Computed values

Measurements on ZnS (sphalerite, F-43m) find a formation enthalpy of -206 kJ/mol (298 K). 18R-zinc sulfide [R3m] (started as R3m (form 1)) was studied in PET-OMAD-S (machine-learned potential), where its heat of formation equals -0.83 eV atom⁻¹.
Experimentally, VN (Fm-3m) has a Debye temperature of 420 K (calorimetric). Experimentally, VN (Fm-3m) has a C44 of 133 GPa (film, line-focus acoustic microscopy) and a Poisson's ratio of 0.256 (film, VRH average of measured elastic constants). Within rSCAN, rock-salt VN [Fm-3m] is found to have a c44 of 140.0 GPa, a Poisson's ratio (Voigt–Reuss–Hill average) of 0.281, a longitudinal sound velocity v_l (polycrystalline) of 9.601 km/s, an isotropic aggregate V_S of 5.300 km/s and a Debye temperature derived from elastic moduli of 858.3 K.
Within DFT (r2SCAN), Ag4CuPdSn2 [Pm] (+1.5% biaxial strain in the (001) plane, other dimensions held) is found to have a density of states within about 0.2 eV of the Fermi energy of 0.294 states/eV per atom.
FeMnNi3Pd3 [P-4m2] was studied in DFT (PBEsol), where its mean atomic volume equals 12.5 Å3/atom.
ordered CuI0.25Cl0.75 [P-43m] (-2% biaxial strain in the (111) plane) was studied in DFT (PBEsol) (remark: without LO-TO splitting), where its highest optical phonon frequency at Γ equals 248 cm^-1.
Within BLYP, Cd3NZn [Pm-3m] is found to have a density of states within about 0.2 eV of the Fermi energy of 0.536 states/eV per atom.
Within MACE-MPA-0 (machine-learned potential), MgNaO3P [Cmcm] is found to have a mean atomic volume of 12.8 Å3/atom.
Within r²SCAN+rVV10, Ni3RuSi4Ti4 [Pm] (remark: doubtful: it includes the strain energy of another functional's geometry) is found to have a heat of formation of -0.86 eV atom⁻¹.
Within DFT (PBEsol), ZrMn4Al8 [I4/mmm] is found to have a mean atomic volume of 13.9 Å3/atom.
AsBr2RbSn2 [P-6m2] (+0.75% shear strain between [1-100] and [11-20]) was studied in DFT (PBE), where its calculated electronic band gap equals 0.00 eV.
C2Ge5Pb [P3m1] was studied in GFN1-xTB (tight binding) (remark: without LO-TO splitting), where its highest optical phonon frequency at Γ equals 709 cm^-1.
Within DFT (PBEsol), Cd2Zr [I4/mmm] (-1.5% biaxial strain in the (001) plane) (remark: doubtful) is found to have a strain energy of 3.313 meV atom⁻¹.